bismuth antimonide (BiSb) (P4/mmm) by GGA-PBE → N(E) within ~0.2 eV of EF 0.562 states/eV per atom, mean Fermi speed 13.62 10⁵ m/s
rock-salt NbC (Fm-3m) by AM05 → N(E) within ~0.2 eV of EF 0.356 states/eV per atom, mean Fermi speed 8.250 10⁵ m/s
TaW (Pm-3m) by WC → N(E) within ~0.2 eV of EF 0.719 states/eV per atom, mean Fermi speed 6.872 10⁵ m/s
AlGa5As6 (Cm), under biaxial strain of -0.5% in the (001) plane by r²SCAN → volume per atom 22.6 A^3/atom
CuRb5Se3 (P-62m) by r²SCAN (remark: without LO-TO splitting) → maximum zone-center phonon frequency (no LO-TO splitting) 174 cm^-1
Li2HfMoO6 (R3), +1.6% biaxial strain in the (0001) plane by revPBE → elastic strain energy 5.014 meV/atom, mean in-plane stress σ∥ (positive = tensile) 3.976 GPa
Zn2Mg2S3Se (P3m1) by PBEsol+D3(BJ) → computed min. direct gap 1.789 eV
SnPbCsI5 (Fmmm) by PBE0@PBE → computed min. direct gap 3.329 eV
Zr2CSi (R-3m) by GGA-PBEsol → formation energy -0.79 eV atom⁻¹
BAs (P-6m2) by DFT-LDA → volume per atom 17.7 A^3/atom [experimental value: BAs (F-43m): volume = 13.63 Å³/atom (diffraction)]
scrutinyite (lead dioxide), under biaxial strain of -1% in the (100) plane by PET-OMAD-S+D3(BJ) (machine-learned potential) → elastic strain energy 0.762 meV/atom, mean in-plane stress σ∥ (positive = tensile) -0.908 GPa
W4K3O12 (Im-3m), uniaxial strain ε = -2% along [001] by GGA-PBEsol → volume per atom 12.2 A^3/atom